| formula | space group | functional | remark | result | experiment |
|---|---|---|---|---|---|
| monoclinic Cu2MgSiTeSe3 | #8 | DFT-HSE06 | - | computed least direct gap 1.78 eV; computed band gap with spin-orbit coupling 1.70 eV; computed least direct gap with spin-orbit coupling 1.70 eV | - |
| CsLaZn2Cl8 | R-3 | DFT-HSE06 | - | computed least direct gap 5.35 eV; computed band gap with spin-orbit coupling 5.17 eV | - |
| monoclinic iron tantalum oxide (Fe2Ta2O7) | #12 | DFT-HSE06 | - | computed least direct gap 3.02 eV; computed band gap with spin-orbit coupling 2.98 eV | - |
| tetragonal TbOI | #129 | DFT-HSE06 | 4f levels left out | computed least direct gap 4.68 eV; computed band gap with spin-orbit coupling 4.16 eV; computed least direct gap with spin-orbit coupling 4.34 eV | - |
| BiCrO4Cl | C2/m | DFT-HSE06 | - | computed least direct gap 3.35 eV; computed band gap with spin-orbit coupling 2.99 eV; computed least direct gap with spin-orbit coupling 3.19 eV | - |
| Na5Cr(PO4)2F2 | P-3 | r2SCAN+U | - | computed least direct gap 3.66 eV | - |
| α-Cu7PSe6 | - | DFT-r2SCAN | - | computed least direct gap 0.23 eV | - |
| monoclinic Ba2HgTeO6 | #12 | DFT-HSE06 | - | computed least direct gap 2.48 eV; computed band gap with spin-orbit coupling 2.04 eV; computed least direct gap with spin-orbit coupling 2.45 eV | - |
| AgHgPS4 | Pc | DFT-HSE06 | - | computed least direct gap 2.60 eV; computed band gap with spin-orbit coupling 2.53 eV; computed least direct gap with spin-orbit coupling 2.60 eV | band gap = 2.63 eV (optical band gap) |
| Cs3Y3ZrSe8 | R-3m | DFT-HSE06 | - | computed least direct gap 2.17 eV; computed band gap with spin-orbit coupling 2.01 eV; computed least direct gap with spin-orbit coupling 2.01 eV | - |
| In3AlF6 | Fm-3m | DFT-HSE06 | - | computed least direct gap 3.32 eV; computed band gap with spin-orbit coupling 2.98 eV | - |
| trigonal potassium palladium carbide (K2PdC2) | #164 | DFT-HSE06 | - | computed least direct gap 2.30 eV; computed band gap with spin-orbit coupling 2.19 eV | smallest direct gap = 2.55 eV (powder, diffuse reflectance), optical gap = 2.55 eV (at the absorption edge's inflection point, at an unstated temperature, by diffuse reflectance, on a powder) |